First-principles data

compound	symmetry	theory	result	expt.
Mn2CoNi2PtAl2	P-4m2, tetragonal	r²SCAN	unsigned on-site spin magnetic moment (Mn, w/ SOC) 3.63 Bohr magnetons; unsigned on-site spin magnetic moment (Co, w/ SOC) 1.54 Bohr magnetons; unsigned on-site spin magnetic moment (Pt, w/ SOC) 0.26 Bohr magnetons; total spin magnetization with SOC 10.40 μB per formula unit	-
PbBe2(PO4)2	P21/c	r²SCAN	bulk modulus B 76 GPa	-
β-gallium oxyhydroxide	-	r²SCAN	atomic volume 8 Å3/atom	GaO(OH) (Pnma): volume = 8.22 Å³/atom (293 K, diffraction)
Sr2Pt3Au4 intermetallic	Fmmm, orthorhombic	r²SCAN	average atomic basin volume of strontium from Bader analysis 16.5 Å^3; average atomic basin volume of platinum from Bader analysis 19.7 Å^3; average atomic basin volume of gold from Bader analysis 22.3 Å^3	-
Ca2ZnSb2	Cmc21	r²SCAN+rVV10	electron effective mass along the a axis 0.13 m_e; conduction-band effective mass along c 0.75 m_e; electron effective mass along [010] 0.98 m_e	-
Cu3PdBr8	C2/m	r²SCAN+U+rVV10	Bader partial charge averaged over Cu sites 0.80 e; Bader partial charge averaged over Pd sites 0.49 e; Bader partial charge averaged over Br sites -0.36 e	-
FrSH	I4/m, tetragonal	r²SCAN+rVV10	hydrogen electric field gradient (V_zz) 2.04 ×10²¹ V/m²; EFG asymmetry parameter η at the H site 0.01; H quadrupolar coupling constant C_Q (absolute value) 0.141 MHz; highest nuclear quadrupole resonance frequency of hydrogen 0.106 MHz; sulfur electric field gradient (V_zz) 17.6 ×10²¹ V/m²; EFG asymmetry parameter η at the S site 0.06	-
Ti6Ir5Cu intermetallic	Immm, orthorhombic	r²SCAN	plasma energy 4.25 eV; rms band velocity at the Fermi level 3.36 ×10⁵ m/s; product of resistivity and mean free path 10.2 ×10⁻¹⁶ Ω m²; lowest Drude plasma frequency 3.55 eV; largest principal plasma frequency 5.36 eV; ρλ along the most favorable axis 6.69 ×10⁻¹⁶ Ω m²	-
BaNi2SbAs	P4/nmm, tetragonal	r²SCAN	spectral position of the reflectivity minimum 510 nm; dip reflectance 28 %	-
Ba2UNbO6	C2/m	r²SCAN+U	barium electric field gradient (V_zz) 2.15 ×10²¹ V/m²; EFG asymmetry parameter η at the Ba site 0.82; Ba quadrupolar coupling constant C_Q (absolute value) 12.2 MHz; highest nuclear quadrupole resonance frequency of barium 6.77 MHz; niobium electric field gradient (V_zz) 1.99 ×10²¹ V/m²; EFG asymmetry parameter η at the Nb site 0.20	-
Mn(PO4)F	P-1, triclinic	r²SCAN+U	J_s 0.45 T	-
scandium ruthenium aluminum germanide (Sc3Ru3AlGe2)	P-62m, hexagonal	r²SCAN	C11 280 GPa; C12 114 GPa; C13 101 GPa; C33 220 GPa; C44 103 GPa	-
lanthanum orthoantimonate	I4_1/a, tetragonal	r²SCAN	electron effective mass in the ab plane 0.51 m_e; conduction-band effective mass along c 0.52 m_e	-
Hf2TaAu intermetallic	P4/mmm, tetragonal	r²SCAN	first-neighbor distance r(Hf–Ta) 2.94 angstrom; first-neighbor distance r(Hf–Au) 2.96 angstrom	-
BaSn3 intermetallic	R-3m, rhombohedral	r²SCAN	L* value 83; color coordinate a* -1; colour coordinate b* -1; CIELAB chroma C* 2	-
Ti2NiPtCu2Al2	P-4m2, tetragonal	r²SCAN	bare intraband plasma frequency ħω_p 2.71 eV; energy of the lowest-lying plasmon 16.13 eV; total solar absorptance of an opaque surface 48 %; VLT (10 nm film) 29 %; hyperbolic bandwidth 0.00 eV; mean imaginary part of the interband dielectric function from 800 to 2500 nm 32	-